Computed values

WC predicts that Ag$_{2}$MnGeS$_{4}$ (I$\bar{4}$) has a calculated maximum gap around the Fermi energy of 1.178 eV and a calculated ε(lowest unoccupied) − ε(highest occupied) of 1.178 eV.

GGA-PBEsol gives the (11$\bar{2}$0) surface of BaLaAu$_{2}$Sn$_{2}$ intermetallic (P$\bar{3}$m1) (4.8 Å thin film) a DOS within ~0.2 eV of E$_{F}$ of 0.808 states/eV per atom.

HSE gives Nb$_{9}$SeS$_{8}$ (R3m) (dopants far apart) (remark: doubtful: it includes the strain energy of another functional's geometry) a pair interaction energy (negative = attractive) of -0.061 eV.

r²SCAN gives O$_\text{F}$ (next to 1 Zn) in francium zinc fluoride Fr$_{2}$ZnF$_{4}$ (I4/mmm) (1 out of 20) a substitution energy of 4.27 eV.

GGA-PBEsol predicts that the yttrium indium telluride Y$_{5}$InTe$_{4}$ (I4/m) has a DOS within ~0.2 eV of E$_{F}$ of 0.418 states/eV per atom, a Hill-averaged shear modulus G$_{H}$ of 32.77 GPa, an isotropic Young's modulus in the Voigt–Reuss–Hill (VRH) scheme of 83.92 GPa, an elastic constant C$_{11}$ of 138.7 GPa, an elastic constant C$_{12}$ of 34.69 GPa and an elastic constant C$_{13}$ of 14.56 GPa.

PBEsol+U gives the barium magnesium copper antimonide Ba$_{3}$Mg$_{2}$Cu$_{2}$Sb$_{4}$ (P$\bar{3}$m1) a calculated maximum gap around the Fermi energy of 0.238 eV and a calculated ε(lowest unoccupied) − ε(highest occupied) of 0.238 eV.

r2SCAN+SOC gives Sc$_{3}$Ru$_{2}$In$_{3}$ intermetallic (P31m) a DOS within ~0.4 eV of E$_{F}$ of 0.663 states/eV per atom.

HSE gives the (010) surface of BeZnS2 (Pmn21) (14.5 Å film) a calculated smallest valence-to-conduction band gap at the same k-point of 4.023 eV.

AM05 gives neutral V$_\text{Y}$ in yttrium boride YB (R$\bar{3}$m) (28-atom simulation cell, B-rich chemical potentials) (remark: doubtful: it includes the strain energy of another functional's geometry) a formation energy of 2.12 eV.

HSE gives Ba$_{6}$Mg$_{5}$Ag intermetallic (Cmmm) (remark: doubtful: it includes the strain energy of another functional's geometry) an E$_{f}$ of -0.08 eV per atom.

HISS gives a (10-10) film of Be3N2 (about 7 Å thick, with Zn for the outermost Be) a calculated smallest valence-to-conduction band gap at the same k-point of 3.046 eV.

r²SCAN predicts that Al$_{8}$N$_{7}$P (Cm) has a calculated maximum gap around the Fermi energy of 0.923 eV and a calculated ε(lowest unoccupied) − ε(highest occupied) of 0.923 eV.

HSE03 predicts that Sb substituting for Te (site 5 of 6) in MgCd4ZnTe6 (P3m1) (4.17% Sb) (remark: doubtful) has a calculated maximum gap around the Fermi energy of 1.171 eV.

r²SCAN predicts that the cesium rhodium oxide Cs$_{4}$RhO$_{4}$ (C2/m) has a largest on-site spin moment of 1.467 Bohr magnetons.

DD-RSH-CAM predicts that P$_\text{O}$ (site 2 of 3) in strontium hafnium oxide Sr$_{2}$Hf$_{3}$O$_{8}$ (C2/m) (1 out of 16) (remark: doubtful) has a calculated maximum gap around the Fermi energy of 3.055 eV.

In experiments on Mn3N2 (I4/mmm), the ordered moment is 3.4 μB (for Mn, 11 K, neutron powder diffraction). HSE predicts that η-Mn$_{3}$N$_{2}$ has a largest on-site spin moment of 3.826 Bohr magnetons.

r²SCAN predicts that a (110)-oriented monoclinic V$_{6}$C$_{5}$ surface (C2/m) (8.4 Å thin film) has a surface formation energy of 3.07 J m-2.

PET-OMAD-S (machine-learned potential) predicts that LaYAgAl intermetallic (F$\bar{4}$3m) has an average volume per atom of 24.9 A^3/atom.

BEEF-vdW predicts that a (010)-oriented Zr$_{3}$C$_{2}$O surface (C2/m) (14.7 Å thin film) (remark: doubtful: it includes the strain energy of another functional's geometry) has a surface formation energy of 2.24 J m-2.

AM05 predicts that a neutral Mg vacancy in KNaMg2Bi2 (P4mm) (24-atom cell) (remark: doubtful) has a total magnetic moment per cell of 0.229 Bohr magnetons and a largest on-site spin moment of 0.045 Bohr magnetons.

HSE predicts that Ca$_{4}$LaY$_{3}$Te$_{7}$S (Cm) (dopants far apart) (remark: doubtful: it includes the strain energy of another functional's geometry) has a pair interaction energy (negative = attractive) of 0.060 eV.

HSE predicts that Ti$_\text{Nb}$ in Cs$_{5}$Nb$_{2}$S$_{4}$Cl$_{9}$ (Immm) (1 out of 4) has a calculated maximum gap around the Fermi energy of 1.659 eV, a calculated ε(lowest unoccupied) − ε(highest occupied) of 1.659 eV, a total magnetic moment per cell of 1 Bohr magnetons and a largest on-site spin moment of 0.447 Bohr magnetons.

HSE gives As$_\text{Sb}$ (4-fold site) in Ba$_{2}$Cu$_{4}$GeSb$_{3}$ (C222) (1 out of 9) a DOS within ~0.4 eV of E$_{F}$ of 0.288 states/eV per atom.

r²SCAN predicts that substitutional vanadium on the Nb site in Nb$_{2}$Ni$_{7}$ intermetallic (C2/m) (x_V = 25%) (remark: doubtful) has a cell length b of 7.996 Å and a c lattice constant of 6.150 Å.